Calculated properties

Li2Ni3NbO8 (No. 186)
functional: PBE+U
net moment: 0.2 μB/atom

L12-ordered Fe3Pt
functional: PBEsol
volume: 13 Å³/atom
lab value: volume 14.49 Å³/atom (diffraction)

α-nickel sulphide (No. 194)
functional: r²SCAN
remark: without LO-TO splitting
top optical phonon: 294 cm-1
lab value: NiS (R3m): highest zone-centre phonon 370 cm⁻¹ (Raman)

gold (No. 139)
functional: r²SCAN
elastic constant C44: 32.86 GPa

cubic perovskite lanthanum cobaltate, at 6 GPa
functional: r²SCAN
net moment: 0.3 μB/atom
lab value: LaCoO3 (phase not stated): saturation moment per atom 0.14 μB (film, 10 K, epitaxially strained on LSAT(111))

magnesium diiodide (No. 166), -2.4% biaxial strain in the (0001) plane
functional: PBE+D4
calculated smallest direct gap: 3.669 eV

CdSeMoO6, nanosheet, +1.5% biaxial strain in its plane
functional: r²SCAN
electron affinity: 5.1 eV

Ca2ZnN2 (No. 139), -2.4% uniaxial strain along [110]
functional: PBE
remark: doubtful
mean electronic relative permittivity: 6.335
long-wavelength refractive index (mean over directions): 2.517

ordered ZnS0.5Te0.5 (No. 156)
functional: Stillinger-Weber (force field)
volume: 24 Å³/atom

Hg6S5Se (P-4m2)
functional: PET-OMAD-S+D3(BJ) (machine-learned potential)
energy of formation: -0.2 eV/atom

ordered PbZr0.5Ti0.5O3 (No. 99), +2% uniaxial strain along [100]
functional: MACE-MPA-0 (machine-learned potential)
volume: 14 Å³/atom

YGaO3 (No. 12)
functional: PBEsol
hole mass (harmonic mean over directions): 2.439 m_e